DFT results

Calculations on Co1 Mo4 Nb3 [No. 123] with r²SCAN (remark: without LO-TO splitting) yield a highest phonon wavenumber at q = 0 (without LO–TO splitting) of 258 cm^-1.

Calculations on Al1 Cd1 Cu1 S3 [No. 8] with DFT-LDA yield a V/N of 20 Å3/atom.

Calculations on Zn$_2$SiO$_4$ (zinc orthosilicate) [No. 122] with SevenNet-0 (machine-learned potential) yield an enthalpy of formation of -2.1 eV atom⁻¹. In experiments on Zn2SiO4 (R-3), the formation enthalpy is -1636.7 kJ/mol (298 K).

With PBEsol+D3(BJ), we obtain for Br2 Cs1 F1 Sn1 [No. 11] a V/N of 29 Å3/atom.

With GGA-PBEsol, we obtain for K1 S4 Se4 [No. 82] (remark: doubtful: it relaxed to a cell whose proportions differ from the given one's by over 8%) a DOS within ~0.4 eV of E$_F$ of 0.437 states/eV per atom, a maximum zone-centre vibrational frequency of the computational cell of 461.4 cm^-1 and a mixing enthalpy with respect to I$\bar{4}$m2 KS$_8$ and I$\bar{4}$m2 KSe$_8$ of 23.91 meV per atom.

With GGA-PBEsol, we obtain for Ba1 Bi1 In1 S5 Sr1 [No. 36] an average electron effective mass of 0.27 m_e.

Calculations on Cs2 O8 Pb1 Se2 [No. 166] (constrained to the Rb$_2$PbSe$_2$O$_8$ lattice) with DD-RSH-CAM yield a calculated minimum vertical band gap of 7.307 eV.

With HSE, we obtain for V$_2$AlC (vanadium aluminium carbide) [No. 160] (remark: doubtful: it includes the strain energy of another functional's geometry) an enthalpy of formation of -0.6 eV atom⁻¹. In experiments on V2AlC (P63/mmc), the formation enthalpy is -0.488 eV per atom (give or take 0.037, at 298 K, from a reaction's equilibrium temperature).